Lattice constant c: theory against experiment

Sr3MgIrO6 (R-3c): measured: 11.103 Å (K4CdCl6 type, powder, X-ray Rietveld refinement); 11.103 Å (powder) | calculated: DFT (LDA) 10.96 Å
BiF5 (I4/m): measured: 4.23 Å (tetragonal); 4.229 Å (diffraction) | calculated: PBE+D3(BJ) 4.336 Å
BaTe2 (I4/mcm): measured: 8.898 Å (single crystal, single-crystal X-ray diffraction) | calculated: DFT-PBEsol 8.945 Å; DFT-r2SCAN 9.021 Å
Cu2CdSiTe4 (I-42m): measured: 11.811 Å (tetragonal); 11.802 Å (tetragonal) | calculated: DFT-PBE 11.97 Å
La10OSe14 (I41/acd): measured: 21.065 Å (293 K, diffraction) | calculated: PBE0 21.09 Å; DFT-r2SCAN 21.17 Å; DFT (LDA) 20.65 Å; DFT-PBEsol 20.82 Å; DFT-HSE06 21.08 Å
calcite (CaCO3): measured: 17 Å (calcite); 17.002 Å (trigonal); 17.04 Å (calcite) | calculated: DFT-PBEsol 16.86 Å; rVV10 16.89 Å; DFT-HSE06 17.13 Å; PBE0 17.15 Å; revPBE 17.6 Å
GdNi5 (P6/mmm): measured: 3.965 Å (X-ray diffraction); 3.964 Å (CaZn5 type, X-ray diffraction) | calculated: DFT-PBEsol 3.901 Å
YPdTl (P-62m): measured: 3.751 Å (Fe2P type) | calculated: DFT-r2SCAN 3.862 Å